Calculated properties

formula	symmetry	system	functional	V/N [Å³/atom]	experimental value
CdCu$_4$MgSe$_8$Si$_2$	Pm	+1% biaxial strain parallel to (001)	CHGNet 0.3.0 (machine-learned potential)	22.9	-
AlIn$_5$N$_6$	Cm	-	GFN1-xTB (tight binding)	16.5	-
MgO$_3$Zn$_2$	I$\bar{4}$m2	-2.4% biaxial strain parallel to (001)	GGA-PBEsol	11.6	-
TaGe	F-43m	-	GGA-PBE	25.0	-
lanthanum tantalate	Cmc2$_1$	-	GGA-PBE	13.9	volume = 13.63 Å³/atom (diffraction)
Ga$_7$Te$_{10}$	R32	at 8 GPa	r2SCAN meta-GGA	26.7	Ga7Te10 (R32) at ambient pressure: volume = 31.10 Å³/atom (diffraction)
Co$_6$TaW	P4/mmm	-	vdW-DF-cx	11.4	-
K5AgS3	P-62m	+1.5% biaxial strain in the (0001) plane	PET-OMat-S (machine-learned potential)	34.9	-